Within isotropic Eliashberg theory in r²SCAN, ZrTa2C3 (Immm) is found to have an isotropic Migdal–Eliashberg critical temperature of 6.7 K.
Zr2O3 (P42/nmc) was studied in isotropic Eliashberg theory in r²SCAN, where its isotropic Migdal–Eliashberg critical temperature equals 1.7 K.
tetragonal Al2AsIr2O6SbSr4 (P4mm, tetragonal) (spin-orbit: if heavy) was studied in Eliashberg theory (on r²SCAN's linear response, with PBEsol's spin-orbit correction), where its isotropic Migdal–Eliashberg critical temperature equals 8.9 K, its anisotropic Migdal–Eliashberg critical temperature T_c (r²SCAN, SOC-corrected where applicable) equals 9.3 K, its dimensionless e-ph coupling constant equals 1.29, its Allen-Dynes logarithmic average frequency ω_ln (r2SCAN, any SOC correction included) equals 8.7 meV, its γ (r2SCAN, with SOC correction if any) equals 24.87 mJ/(mol K²) and its clean-limit λ_L (r2SCAN, SOC-corrected where applicable) equals 143 nm.
AlTi4N3 (P63/mmc) was studied in isotropic Eliashberg theory in r²SCAN, where its isotropic Migdal–Eliashberg critical temperature equals 0.0 K.
Within isotropic Eliashberg theory in PBEsol, YRh4B4 (P42/nmc) is found to have an isotropic Migdal–Eliashberg critical temperature of 12.3 K. As measured, YRh4B4 (P42/nmc) has a superconducting temperature of 11.3 K (CeCo4B4 type).
tetragonal N3YZr2 (P4/nmm, tetragonal) (spin-orbit: if heavy) was studied in isotropic Eliashberg theory in r²SCAN, where its isotropic Migdal–Eliashberg critical temperature equals 11.8 K.
Within isotropic Eliashberg theory in r²SCAN, Ti6NbCN6 (R3m) (spin-orbit: if heavy) is found to have an isotropic Migdal–Eliashberg critical temperature of 15.0 K.
Within Eliashberg theory (on r²SCAN's linear response, with PBEsol's spin-orbit correction), tetragonal LuRuSi3 (I4mm, tetragonal) (spin-orbit: if heavy) is found to have an isotropic Migdal–Eliashberg critical temperature of 4.4 K, an anisotropic Migdal–Eliashberg critical temperature T_c (r²SCAN, SOC-corrected where applicable) of 4.8 K, a dimensionless e-ph coupling constant of 0.67, an Allen-Dynes logarithmic average frequency ω_ln (r2SCAN, any SOC correction included) of 17.8 meV, a γ (r2SCAN, with SOC correction if any) of 7.08 mJ/(mol K²) and a clean-limit λ_L (r2SCAN, SOC-corrected where applicable) of 57 nm.
rock-salt STm was studied in isotropic Eliashberg theory in r²SCAN, where its isotropic Migdal–Eliashberg critical temperature equals 4.0 K.
Within Eliashberg theory (on r²SCAN's linear response, with PBEsol's spin-orbit correction), hexagonal Pd6SeTe5 (P-62m, hexagonal) (spin-orbit: if heavy) is found to have an isotropic Migdal–Eliashberg critical temperature of 4.4 K, an anisotropic Migdal–Eliashberg critical temperature T_c (r²SCAN, SOC-corrected where applicable) of 4.8 K, a dimensionless e-ph coupling constant of 0.88, an Allen-Dynes logarithmic average frequency ω_ln (r2SCAN, any SOC correction included) of 8.6 meV, a γ (r2SCAN, with SOC correction if any) of 31.79 mJ/(mol K²) and a clean-limit λ_L (r2SCAN, SOC-corrected where applicable) of 61 nm.
Within isotropic Eliashberg theory in r²SCAN, tetragonal BMo2 (I4/m, tetragonal) (spin-orbit: if heavy) is found to have an isotropic Migdal–Eliashberg critical temperature of 8.4 K. Measurements on BMo2 (I4/mcm) find a superconducting temperature of 4.74 K.
Within isotropic Eliashberg theory in r²SCAN, monoclinic N5Zr6 (C2/m, monoclinic) (spin-orbit: if heavy) is found to have an isotropic Migdal–Eliashberg critical temperature of 5.2 K.
monoclinic N8NbZr6 (Cm, monoclinic) was studied in isotropic Eliashberg theory in r²SCAN, where its isotropic Migdal–Eliashberg critical temperature equals 4.3 K.
tetragonal Cu2Nb3Ti2 (I4/mmm, tetragonal) (spin-orbit: if heavy) was studied in isotropic Eliashberg theory in r²SCAN, where its isotropic Migdal–Eliashberg critical temperature equals 8.9 K.
tetragonal Au4Be3 (I4/mmm, tetragonal) (spin-orbit: if heavy) was studied in Eliashberg theory (on r²SCAN's linear response, with PBEsol's spin-orbit correction), where its isotropic Migdal–Eliashberg critical temperature equals 0.6 K, its anisotropic Migdal–Eliashberg critical temperature T_c (r²SCAN, SOC-corrected where applicable) equals 0.6 K, its dimensionless e-ph coupling constant equals 0.47, its Allen-Dynes logarithmic average frequency ω_ln (r2SCAN, any SOC correction included) equals 12.0 meV, its γ (r2SCAN, with SOC correction if any) equals 5.13 mJ/(mol K²) and its clean-limit λ_L (r2SCAN, SOC-corrected where applicable) equals 36 nm.
Within isotropic Eliashberg theory in PBEsol, Ti3NbN4 (I4/mmm) is found to have an isotropic Migdal–Eliashberg critical temperature of 17.7 K.
tetragonal H5P2Pd12 (P4mm, tetragonal) (spin-orbit: if heavy) was studied in isotropic Eliashberg theory in r²SCAN, where its isotropic Migdal–Eliashberg critical temperature equals 13.0 K.
TbScSe2 (C2/m) was studied in isotropic Eliashberg theory in r²SCAN, where its isotropic Migdal–Eliashberg critical temperature equals 7.9 K.
Within isotropic Eliashberg theory in r²SCAN, monoclinic C2Hf8O (C2/m, monoclinic) is found to have an isotropic Migdal–Eliashberg critical temperature of 0.0 K.
Nb6C5H (C2/m) was studied in isotropic Eliashberg theory in r²SCAN, where its isotropic Migdal–Eliashberg critical temperature equals 9.9 K.
Within isotropic Eliashberg theory in PBEsol, trigonal As2Nb3Te2 (P-3m1, trigonal) is found to have an isotropic Migdal–Eliashberg critical temperature of 3.0 K.
Within isotropic Eliashberg theory in r²SCAN, cubic Ga3S4 (Fd-3m, cubic) (spin-orbit: if heavy) is found to have an isotropic Migdal–Eliashberg critical temperature of 1.6 K.
NbGe2 (P6222) (spin-orbit: if heavy) was studied in isotropic Eliashberg theory in r²SCAN, where its isotropic Migdal–Eliashberg critical temperature equals 7.1 K. Experimentally, it has a superconducting temperature of 2 K (roughly, by heat capacity, on a single crystal).
rhombohedral Se2TbY (R-3m, rhombohedral) was studied in isotropic Eliashberg theory in PBEsol, where its isotropic Migdal–Eliashberg critical temperature equals 3.2 K.